Computed values

With SevenNet-l3i5 (machine-learned potential), we obtain for trigonal SrHfP2O8 (P-3) (remark: without LO-TO splitting) a highest phonon wavenumber at q = 0 (without LO–TO splitting) of 1146 cm^-1.
With DFT-HSE06, we obtain for B2 PdIn (ε_[110] = +0.8%, uniaxial) (remark: without LO-TO splitting) a highest phonon wavenumber at q = 0 (without LO–TO splitting) of 141 cm^-1.
Calculations on 2H-BaNiO3 (P63/mmc) (+2% biaxial strain in the (0001) plane) with DFT-r2SCAN (remark: without LO-TO splitting) yield a highest phonon wavenumber at q = 0 (without LO–TO splitting) of 641 cm^-1.
With DFT-PBEsol, we obtain for La2PtPdP2 (P-6m2) (remark: without LO-TO splitting) a highest phonon wavenumber at q = 0 (without LO–TO splitting) of 291 cm^-1.
With r²SCAN+D3(BJ), we obtain for trigonal TaMo3Se7Te (P3m1) (at 1.5 GPa) (remark: without LO-TO splitting) a highest phonon wavenumber at q = 0 (without LO–TO splitting) of 348 cm^-1.
With HSE06+D3, we obtain for gamma-InSe (R3m) (remark: without LO-TO splitting) a highest phonon wavenumber at q = 0 (without LO–TO splitting) of 230 cm^-1. Experimentally, it has a highest zone-centre phonon of 227 cm⁻¹ (gamma (layered), Raman).
Calculations on monoclinic KRbCu2ZrTe4 (P2) with DFT-HSE06 (remark: without LO-TO splitting) yield a highest phonon wavenumber at q = 0 (without LO–TO splitting) of 247 cm^-1.
Calculations on hexagonal V4ZnSnC2 (P-6m2) with DFT-PBEsol (remark: without LO-TO splitting) yield a highest phonon wavenumber at q = 0 (without LO–TO splitting) of 712 cm^-1.
Calculations on monoclinic ordered Cd0.25Zn0.75Se0.75Te0.25 (Cm) (+3% uniaxial deformation along [001], cell otherwise fixed) with DFT-PBEsol (remark: without LO-TO splitting) yield a highest phonon wavenumber at q = 0 (without LO–TO splitting) of 195 cm^-1.
Calculations on triclinic HgGaBr4 (P-1) (at 4.5 GPa) with rVV10 (remark: without LO-TO splitting) yield a highest phonon wavenumber at q = 0 (without LO–TO splitting) of 285 cm^-1.
Calculations on MgZnGa (P63/mmc) with DFT-PBEsol (remark: without LO-TO splitting) yield a highest phonon wavenumber at q = 0 (without LO–TO splitting) of 265 cm^-1.
Calculations on tetragonal Ba2MgS2I2 (I4/mmm) with DFT-PBEsol (remark: without LO-TO splitting) yield a highest phonon wavenumber at q = 0 (without LO–TO splitting) of 363 cm^-1.
Calculations on triclinic Ba2CaB2Te2Se4 (P-1) with DFT-PBEsol (remark: without LO-TO splitting) yield a highest phonon wavenumber at q = 0 (without LO–TO splitting) of 736 cm^-1.
With EAM (force field), we obtain for PdCo8 (I4/mmm) (remark: without LO-TO splitting) a highest phonon wavenumber at q = 0 (without LO–TO splitting) of 270 cm^-1.
Calculations on CsGeF3 (R3c) with DFT-r2SCAN (remark: without LO-TO splitting) yield a highest phonon wavenumber at q = 0 (without LO–TO splitting) of 557 cm^-1.
With DFT-PBEsol, we obtain for cubic ordered MgS0.25Se0.75 (Pm-3m) (-1.5% uniaxial deformation along [001], cell otherwise fixed) (remark: without LO-TO splitting) a highest phonon wavenumber at q = 0 (without LO–TO splitting) of 270 cm^-1.
Calculations on tetragonal Y3NbRu4 (P4/mmm) with DFT-PBEsol (remark: without LO-TO splitting) yield a highest phonon wavenumber at q = 0 (without LO–TO splitting) of 258 cm^-1.
Calculations on tetragonal FeNi3Al4 (P4/mmm) with SevenNet-0 (machine-learned potential) (remark: without LO-TO splitting) yield a highest phonon wavenumber at q = 0 (without LO–TO splitting) of 337 cm^-1.
Calculations on tetragonal Zn2PSe4 (I-42m) with DFT-PBEsol (remark: without LO-TO splitting) yield a highest phonon wavenumber at q = 0 (without LO–TO splitting) of 296 cm^-1.
With PET-OMat-S (machine-learned potential), we obtain for tetragonal VAu2 (I4/mmm) (remark: not the ground state; without LO-TO splitting) a highest phonon wavenumber at q = 0 (without LO–TO splitting) of 189 cm^-1.
With DFT-r2SCAN, we obtain for rhombohedral Al7P5Sb2 (R3m) (remark: without LO-TO splitting) a highest phonon wavenumber at q = 0 (without LO–TO splitting) of 472 cm^-1.
With DFT-PBEsol, we obtain for monoclinic Tl3In2Cl2Br3 (Cm) (remark: without LO-TO splitting) a highest phonon wavenumber at q = 0 (without LO–TO splitting) of 127 cm^-1.
With DFT-PBEsol, we obtain for rhombohedral ordered Ga0.25Al0.75N (R3m) (at 12 GPa) (remark: without LO-TO splitting) a highest phonon wavenumber at q = 0 (without LO–TO splitting) of 867 cm^-1.
Calculations on monoclinic Ag2CdSiSeTe3 (Cm) with DFT-PBEsol (remark: without LO-TO splitting) yield a highest phonon wavenumber at q = 0 (without LO–TO splitting) of 367 cm^-1.
With DFT-r2SCAN, we obtain for tetragonal ordered Ga0.5Al0.5N (P4/nmm) (at 4 GPa) (remark: without LO-TO splitting) a highest phonon wavenumber at q = 0 (without LO–TO splitting) of 765 cm^-1.
Calculations on trigonal InAlBP3 (P3m1) (same cell size and shape as InAlBAs3) with MACE-MPA-0 (machine-learned potential) (remark: without LO-TO splitting) yield a highest phonon wavenumber at q = 0 (without LO–TO splitting) of 530 cm^-1.
Calculations on trigonal BaMgPd2Cd2 (P-3m1) with DFT-r2SCAN (remark: without LO-TO splitting) yield a highest phonon wavenumber at q = 0 (without LO–TO splitting) of 193 cm^-1.
With DFT-r2SCAN, we obtain for ScAlN2 (P3m1) (at 2.5 GPa) (remark: without LO-TO splitting) a highest phonon wavenumber at q = 0 (without LO–TO splitting) of 699 cm^-1.
With DFT-r2SCAN, we obtain for Sr2Mg2SiGe (P4mm) (-0.75% uniaxial strain along [110]) (remark: without LO-TO splitting) a highest phonon wavenumber at q = 0 (without LO–TO splitting) of 298 cm^-1.
With DFT-PBEsol, we obtain for tetragonal Ag4SnSb (P4mm) (remark: without LO-TO splitting) a highest phonon wavenumber at q = 0 (without LO–TO splitting) of 152 cm^-1.
With DFT-HSE06, we obtain for Cu2P (Fm-3m) (remark: without LO-TO splitting) a highest phonon wavenumber at q = 0 (without LO–TO splitting) of 275 cm^-1.
With DFT-PBEsol, we obtain for alpha-quartz GeO2 (+4.5% shear deformation between [1-100] and [11-20]) (remark: without LO-TO splitting) a highest phonon wavenumber at q = 0 (without LO–TO splitting) of 904 cm^-1. Experimentally, unstrained GeO2 (P3121) has a highest zone-centre phonon of 960 cm⁻¹ (Raman).